Calculated properties

Calculations on Cs2Hg3S4 [Ibam] (on the r2SCAN+rVV10 structure) with G0W0@PBE yield a computed energy band gap of 3.03 eV. Measurements on it find a band gap of 2.81 eV (direct). With AFQMC, we obtain for rock-salt NaF (at the r²SCAN equilibrium geometry) a cohesion energy of 4.01 eV atom⁻¹. When NaF (Fm-3m) is measured, the cohesive energy is 3.96 eV per atom (NaCl type). Calculations on rhombohedral InF3 [R-3c] (at the r²SCAN equilibrium geometry) with LC-ωPBE yield a computed energy band gap of 12.19 eV. In experiments on InF3 (R-3c), the band gap is 8.2 eV. With optB86b-vdW, we obtain for Fe2CoGa [F-43m] a spin contribution to the Fe magnetic moment of 2.56 μ_B and a spin contribution to the Co magnetic moment of 1.07 μ_B. With PBEsol, at 300 K with vibrations, on the crystal relaxed again in that, we obtain for diamond cubic Si [Fd-3m] a mean atomic volume of 20.2 A^3/atom. Experiment gives it a volume of 20.02 Å³/atom (diffraction). Calculations on triclinic KAg2SbS3 [P-1] with HSEsol yield a mean atomic volume of 24.3 A^3/atom. As measured, KAg2SbS3 (P-1) has a volume of 24.70 Å³/atom (293 K, diffraction). With LAK, we obtain for orthorhombic Ba2SmInSe5 [Cmc2_1] a unit-cell edge length a of 4.371 Å, a length of lattice vector b of 19.411 Å and a length of lattice vector c of 13.642 Å. Measurements on it find a = 4.287, b = 18.805, c = 13.25 Å (153 K, diffraction, on the paper's own axes). With LAK, we obtain for rock-salt ZrC [Fm-3m] a B_0 of 224 GPa. When it is measured, the bulk modulus is 209 GPa (ultrasonic). Calculations on orthorhombic Ba2InSbSe5 [Cmc2_1] with rev-vdW-DF2 yield a formation energy of -1.22 eV atom⁻¹. With r2SCANh, we obtain for KTP-type RbTiO(PO4) a shear modulus (isotropic average) of 56.8 GPa, an isotropic Young's modulus of 141 GPa, a ν (polycrystalline) of 0.245, an elastic stiffness constant C11 of 171 GPa, an elastic stiffness constant C12 of 46.5 GPa and an elastic stiffness constant C13 of 51.2 GPa. With r2SCAN meta-GGA, we obtain for CaZn2 [Imma] a mean atomic volume of 20.6 A^3/atom. Calculations on Au [Fm-3m] with vdW-DF-cx yield a unit-cell edge length a of 4.094 Å. In experiments on it, a = 4.1 Å (fcc, 298 K).